Computed values

Pt3In4 (space group Cmmm, orthorhombic) | HSE | calculated Eg 0.00 eV
C15 NbCo2 (space group Fd-3m, cubic), +2% uniaxial strain along [111] | r2SCAN-L | calculated Eg 0.00 eV [expt.: unstrained NbCo2 (MgCu2 type, Fd-3m): band gap = 0 eV (a metal, no gap)]
PdTl2F6 (space group Fm-3m), -0.75% uniaxial strain along [110] | GGA-PBEsol | static εr 15.8
TiNb5 (space group Cmmm), at 7.5 GPa | HLE17 | electronic DOS in a window of about ±0.2 eV centered on the Fermi energy 1.639 states/eV per atom
Rb3CuI2 (space group Immm), +1% biaxial strain in the (001) plane | LDA+U | total energy per atom referenced to zero strain 0.578 meV/atom | average in-plane normal stress (+ tensile, − compressive) 0.211 GPa
Tl2HgSiSe4 (space group I-42m, tetragonal), -1.5% biaxial strain in the (100) plane | MN12-SX | calculated Eg 1.78 eV
BeAg2GeO4 (space group I-4, tetragonal) | vdW-DF3-opt2 | cell volume per atom 11.9 Å3/atom
Cs2AuInH6 (space group Cm, monoclinic) | PET-OMat-S (machine-learned potential) (remark: without LO-TO splitting) | highest Γ-point phonon frequency 2025 1/cm
Ni7Cu (space group Fm-3m), on the lattice of Pd7Cu | HSE | near-EF spin polarization -0.16 % | maximum local spin moment 0.894 μB
CdTe, +0.5% uniaxial strain along [111] | Stillinger-Weber (force field) | cell volume per atom 34.1 Å3/atom [expt.: unstrained CdTe (F-43m): volume = 34.01 Å³/atom (diffraction)]
Rb2CaPbO4 (space group P2/m, monoclinic) | GGA-PBEsol | cell volume per atom 16.6 Å3/atom
Hg3Mg2Zn2Se7 (space group P1, triclinic) | SOGGA | calculated Eg 0.48 eV
In4AsSb3 (space group R3m, rhombohedral), on the lattice of In4PSb3 | r2SCAN+SOC | electronic DOS in a window of about ±0.2 eV centered on the Fermi energy 0.022 states/eV per atom
LaSeBr (space group P4/nmm, tetragonal) | r2SCAN+D3(BJ) | calculated Eg 1.21 eV
PtAlF6 (space group C2/m, monoclinic) | RPA@r2SCAN | formation energy per atom -2.32 eV per atom
LaYAgAl (space group P4mm) | PET-MAD-S 1.6 (machine-learned potential) | single-crystal elastic constant C44 31.09 GPa | Poisson's ratio (Hill) 0.308 | longitudinal sound speed in the polycrystalline material 3.820 km s⁻¹ | transverse elastic wave velocity in the polycrystal 2.013 km s⁻¹ | θD from elastic constants 227.6 K
Ag3SO4F (space group P-43m), -1% uniaxial strain along [110] | SevenNet-l3i5 (machine-learned potential) | lowest optical phonon frequency at Γ (imaginary shown as negative) 36.26 1/cm
In3Al2P2Sb3 (space group R3m, rhombohedral), on the lattice of In3Al2As2Sb3 | HSE | calculated Eg 0.00 eV
FrGaO2 (space group I-42d, tetragonal), -3.6% biaxial strain in the (001) plane | r2SCAN+D3(BJ)-ATM | orientationally averaged electronic relative permittivity εr,∞ 3.539 | polarization-averaged long-wavelength refractive index 1.881 | signed birefringence (nε − nω) 0.003
Cs2Sb2STe2Se (space group P1, triclinic) | GGA-PBEsol | conduction-band effective mass 0.79 m₀
In5Ga3Sb8 (space group I-4m2) | HSE | calculated Eg 0.32 eV
SnGe3 (space group R-3m, rhombohedral), +1% uniaxial strain along [11-20] | HSE12 | electronic DOS in a window of about ±0.2 eV centered on the Fermi energy 0.017 states/eV per atom | total energy per atom referenced to zero strain 0.882 meV/atom | uniaxial stress σ (positive in tension) 1.085 GPa
Rb2CrBr4 (space group I4/mmm, tetragonal), on the lattice of Rb2CrCl4 | OFR2 | electronic DOS in a window of about ±0.2 eV centered on the Fermi energy 0.134 states/eV per atom | near-EF spin polarization 100 % | maximum local spin moment 3.708 μB
HfAuGa (space group F-43m, cubic), +3% biaxial strain in the (001) plane | r²SCAN | ρ 12.02 g/cc | average nearest-neighbor distance ⟨dNN⟩ 2.716 angstrom | shortest Hf nearest-neighbour distance 2.716 angstrom | longest Hf–neighbour distance in the first coordination sphere 2.716 angstrom | out-of-plane strain normal to (001) -3.257 %